Calculated properties

With r2SCAN, we obtain for the (101) surface of ditantalum silicide [I4/mcm, tetragonal] (film 3.9 angstroms in thickness) an E_vac − E_F of 4.13 eV.
Calculations on In3GaN4 [Cm] (under +1.2% of biaxial strain in the (001) plane ({10-11} on the underlying hexagonal axes)) with PBE yield an a-axis lattice constant of 12.81 Å, a unit cell dimension b of 3.526 Å and a c-axis lattice parameter of 6.024 Å.
Calculations on a two-dimensional (2D) nanosheet of Si3H (outermost H replaced by Cl) with PBEsol yield a mean nearest-neighbour (NN) spacing of 2.210 Å, an out-of-plane distance between the outermost atoms of 11.18 Å and a nearest-neighbour separation between a substitutional atom and the host film of 2.070 Å.
Calculations on the (11-20) surface of CoFe [P-6m2, hexagonal] (film 3.6 angstroms in thickness) with PBEsol (remark: doubtful) yield a net magnetic moment μ of 2.25 μB per atom.
Calculations on IrPtCu2Al8 [P422, tetragonal] with WC (remark: doubtful: it includes the strain energy of another functional's geometry) yield a PtCuAl4–IrCuAl4 mixing energy (I422 endmembers as reference) of -1.741 meV per atom.
With LAK, we obtain for the (110) surface of beta-mercury sulfide (film 22.9 angstroms in thickness) (remark: doubtful: it includes the strain energy of another functional's geometry) a surface energy per unit area of 0.27 J/m².
Calculations on the (001) surface of ZnSnO3 [C2/m] (17.6 Å film) with HSE06@PBE yield a theoretical E_g^dir of 2.995 eV. When bulk ZnSnO3 (R-3) is measured, the optical gap is 3.7 eV (at an unstated temperature, by optical absorption).
With PBE, we obtain for IrCuAl4 [I422, tetragonal] an a-axis lattice constant of 6.081 Å, a c-axis lattice parameter of 5.001 Å, a density of 6.531 g/cm3, a mean nearest-neighbour (NN) spacing of 2.568 Å and an average bond length from Ir to its 10 closest atoms of 2.582 Å.
With PET-MAD-S 1.6 (machine-learned potential), we obtain for a neutral N interstitial in TaNbC2 [P-3m1] (32-atom cell, from the pure elements) a defect formation enthalpy ΔH_f of 2.20 eV.
Calculations on Va_C⁰ (site 2 of 4) in ordered SnSi1.5Ge0.5C2 [Cm, monoclinic] (30 atoms per supercell) with PBEsol yield a density of electronic states g(E) within roughly 0.4 eV on either side of the Fermi level of 0.239 states/eV per atom.
Calculations on Ta3MoW2N6 [P3] with PBEsol (remark: doubtful: the average over energy may be far from the value at the Fermi level itself, and can even change the other way) yield a density of electronic states g(E) within roughly 0.4 eV on either side of the Fermi level of 0.441 states/eV per atom.
With PET-OMAD-S (machine-learned potential), we obtain for Cu3AgCl4 [P-43m, cubic] a V/N of 20.0 Å³ per atom.
With PW91, we obtain for a neutral B vacancy (site 3 of 4) in AlB4P5 [Cm] (30-atom cell, from the pure elements) (remark: doubtful: it includes the strain energy of another functional's geometry) a defect formation enthalpy ΔH_f of 3.16 eV.
Calculations on the (11-20) surface of ordered Sr0.25Ca0.75O [R-3m, rhombohedral] (film 8.6 angstroms in thickness) with PBE yield an electron affinity of 1.27 eV.
With r2SCAN, we obtain for Cd substituting for La in fcc La [Fm-3m] (1 in 27) a density of electronic states g(E) within roughly 0.4 eV on either side of the Fermi level of 1.570 states/eV per atom.
With PBEsol, we obtain for AuCdSn2 [P-3m1, trigonal] a compression modulus of 63 GPa.
With PBEsol, we obtain for Al2Ge2O7 [C2/c, monoclinic] a ΔH_f of -2.33 eV per atom.
Calculations on the (11-20) surface of ordered AlP0.6As0.4 [R3m, rhombohedral] (film 4.0 angstroms in thickness) with PBE yield a surface energy per unit area of 0.63 J/m².
With PBE, we obtain for Nb_Ti (next to 6 Se) in TiSeTe [P-6m2, hexagonal] (with 12.5% niobium) a density of electronic states g(E) within roughly 0.4 eV on either side of the Fermi level of 0.712 states/eV per atom.
Calculations on HgZn3S2Se2 [Pmm2] with PBEsol yield a theoretical widest band gap in the vicinity of the Fermi level of 0.635 eV and a theoretical gap between the highest occupied and lowest unoccupied levels of 0.635 eV.
Calculations on 1T-vanadium ditelluride [P-3m1, trigonal] with PBE+D3(BJ) yield a density of electronic states g(E) within roughly 0.2 eV on either side of the Fermi level of 0.667 states/eV per atom, a Fermi-surface average of v_F of 3.223 10⁵ m/s, a spin polarization ratio near the Fermi energy of 3.28 % and a highest spin moment of any atom of 0.732 Bohr magnetons.
With PET-MAD-S 1.6 (machine-learned potential), we obtain for Al2InGaN4 [Pm] a G_H of 102.3 GPa, a Hill Young's modulus E_H of 259.2 GPa, an In3GaN4–Al3GaN4 mixing energy (Pm endmembers as reference) of 35.68 meV per atom, a Poisson's ratio ν_H in the Hill approximation of 0.267, a Vickers hardness H_V from an empirical formula of 15.44 GPa and a v_L (polycrystal) of 7.890 km/s.
With MACE-MPA-0+D3(BJ) (machine-learned potential), we obtain for a sheet of tetragonal BiOCl [P4/nmm] (1 layer) an energy of cleavage of 0.41 J/m².
Calculations on the (110) surface of zinc blende ZnS (film 5.7 angstroms in thickness) with WC yield an ionization energy of 6.02 eV. In the lab, the (110) surface of ZnS (F-43m) shows an ionisation energy of 7.5 eV ((110) face, photoemission).
With HSE06, we obtain for P_O in delafossite LaCuO2 (substituted fraction x = 1/16) a total spin moment per cell of 1 Bohr magnetons and a highest spin moment of any atom of 0.206 Bohr magnetons.
With MS2, we obtain for the (001) surface of Li4PH [I4_1/a, tetragonal] (film 15.1 angstroms in thickness) an ionization energy of 3.47 eV.
With MACE-MPA-0 (machine-learned potential), we obtain for the (100) surface of ordered PbS0.75Te0.25 [C2/m, monoclinic] (film 14.2 angstroms in thickness) a surface energy per unit area of 0.24 J/m².
Calculations on Rb2Bi2Al2O7 [P-3m1, trigonal] with PBE0@PBE yield a theoretical bandgap energy of 5.43 eV.
Calculations on Pt_Te⁰ in PtSeTe [P3m1, trigonal] (27-atom supercell, referenced to the pure elements) with PET-OMAD-S (machine-learned potential) yield a defect formation enthalpy ΔH_f of 1.65 eV.
With SevenNet-l3i5+D3(BJ) (machine-learned potential), we obtain for NaLi5CdBr8 [Immm, orthorhombic] a V/N of 22.5 Å³ per atom.
Calculations on In3AlGaAs5 [Cm] with PBEsol yield an a-axis lattice constant of 21.71 Å, a unit cell dimension b of 4.181 Å, a c-axis lattice parameter of 5.919 Å, a density of 5.240 g/cm3, a mean nearest-neighbour (NN) spacing of 2.509 Å and an interaxial angle β in the conventional cell of 105.8 °.
With PBEsol, we obtain for P_Si (site 2 of 3) in Si5C [I-4m2, tetragonal] (substituted fraction x = 1/45) a density of electronic states g(E) within roughly 0.4 eV on either side of the Fermi level of 0.131 states/eV per atom.